Simulation summary

Experiment gives CdGa4Sb4Te (alloy, F-43m) a band gap of 0.8 eV (300 K, handbook value).
Task: estimate the DFT-LDA result for CdGa4Sb4Te in R3m.
Answer: theoretical E_gap 0.0 eV

Task: estimate the DFT (PBEsol) result for RbCoSe2 in I-4m2.
Answer: K_0 39 GPa

Q: What does DFT-LDA give for Hf3Te2Se in R32 (remark: without LO-TO splitting)?
A: The top zone-centre optical mode is 209 1/cm.

Q: What does MACE-MPA-0 (machine-learned potential) give for BaSrCa2As2O in I4mm?
A: The heat of formation is -1.8 eV per atom.

Task: estimate the r2SCAN meta-GGA result for Ca4SSe3 in P4/mmm (lattice parameters set to Sr4SSe3 values).
Answer: mean nearest-neighbour distance 3.052 angstrom and average of the 6 shortest interatomic distances from the Ca site 3.112 angstrom

Task: estimate the HISS result for In3Ga2Al2Sb7 in I-4m2.
Answer: theoretical minimum direct band gap 1.171 eV, hole conductivity effective mass (directional harmonic mean) 0.142 m_0, G_VRH 31.98 GPa, Young's modulus (Voigt–Reuss–Hill average) 80.32 GPa, elastic stiffness constant C11 102.9 GPa and elastic stiffness constant C12 21.39 GPa

Q: What does DFT-LDA give for Cu2SiS3 in Cmc21 (-2% uniaxial strain along [100])?
A: The elastic strain energy is 2.509 meV atom⁻¹ and the longitudinal stress in uniaxial tension (+) or compression (−) is -2.389 GPa.

Task: estimate the AM05 result for CaHfGeO5 in C2/c.
Answer: m_e* 0.44 m_0